{"compound": "Heusler TiCo2Si", "measured": "saturation moment per atom 0.4725 μB (polycrystal, 2 K, SQUID-VSM saturation magnetization)", "method": "vdW-DF-cx", "net moment [μB/atom]": 0.48}
{"compound": "HoCsSe2", "space_group": "R-3m", "method": "PBEsol+SOC", "net moment [μB/atom]": 0.96}
{"compound": "Mg2Cd2CoCu3", "space_group": "P4/mmm, no. 123", "system": "(2,2) superlattice", "method": "HSEsol", "remark": "doubtful: differences from other cells or methods may come from unequal k-meshes, smearings or other settings", "net moment [μB/atom]": 0.22}
{"compound": "YCo3Ni2", "space_group": "P6/mmm, no. 191", "method": "MS-B86bl", "net moment [μB/atom]": 0.84}